Calculated properties

* Ba2RhPdGa6 (space group R-3m): r2SCAN volume 22 Å^3/atom
* strontium stannate (space group C2/m): r2SCAN volume 15 Å^3/atom [observed: SrSnO3 (Pnma): volume 13.07 Å³/atom (diffraction)]
* Ca2Ir2Zn3Sn (space group Cm): r2SCAN volume 20 Å^3/atom
* GaSI (space group Pca21): r2SCAN+rVV10 volume 30 Å^3/atom
* La6MgGe2 (space group Immm): r2SCAN volume 33 Å^3/atom
* HfNi3P2 (space group C2/m): r2SCAN volume 12 Å^3/atom
* C9H16N3O2P (space group P21): r2SCAN+rVV10 volume 8 Å^3/atom
* ZnH2SBr2 (space group Cmc21): r2SCAN+rVV10 volume 22 Å^3/atom